Simulation summary

hybrid DFT (HSE06) predicts that Sn₆AsTe₃S₂ (#12) (remark: doubtful: it includes the strain energy of another functional's geometry) has an E_f of -0.22 eV atom⁻¹.
DFT (r2SCAN) gives KPbBr₃ (potassium lead tribromide) (#63) an E_f of -1.57 eV atom⁻¹.
DFT (PBEsol) predicts that In₂GeTe₆ (#15) has an E_f of -0.06 eV atom⁻¹.
BLYP predicts that AlB2-type CrB2 (P6/mmm) (remark: doubtful: it includes the strain energy of another functional's geometry) has an E_f of -0.19 eV atom⁻¹. Experiment gives CrB2 (P6/mmm) a formation enthalpy of -119 kJ/mol (at 298 K, by solute-solvent drop calorimetry).
hybrid DFT (HSE06) gives CsRbNa2Cu2P2 (Pm) an E_f of -0.37 eV atom⁻¹.
MS-PBEl gives InTlYRbI₆ (#146) an E_f of -1.16 eV atom⁻¹.
PET-OMat-S (machine-learned potential) predicts that Ru₂LaGe₂ (#139) has an E_f of -0.67 eV atom⁻¹.
TPSS predicts that PtK₂IBr₃ (#38) (remark: doubtful: it includes the strain energy of another functional's geometry) has an E_f of -1.12 eV atom⁻¹.
MS-PBEl gives a sheet of TaNbAgS4 (P3m1) (1 layer) (remark: doubtful: it includes the strain energy of another functional's geometry) an E_f of -0.83 eV atom⁻¹.
hybrid DFT (HSE06) predicts that ordered GaP₀.₅Sb₀.₅ (#26) has an E_f of -0.32 eV atom⁻¹.
PET-MAD-S 1.6 (machine-learned potential) gives Pd8SeS (P-4) an E_f of -0.21 eV atom⁻¹.
DFT (PBEsol) predicts that CdZnMg₂S₄ (#8) has an E_f of -1.05 eV atom⁻¹.
AM05 predicts that Na2Li2ZrS4 (C2/m) (remark: doubtful: it includes the strain energy of another functional's geometry) has an E_f of -1.38 eV atom⁻¹.
hybrid DFT (HSE06) gives RuCo₅TiTa (#25) (remark: doubtful: it includes the strain energy of another functional's geometry) an E_f of 0.28 eV atom⁻¹.
DFT (PBEsol) predicts that ZrTiSn (P-62m) has an E_f of -0.51 eV atom⁻¹.
r2SCAN+rVV10 predicts that Co₂Pt₂SiGe (#99) (remark: doubtful: it includes the strain energy of another functional's geometry) has an E_f of -0.33 eV atom⁻¹.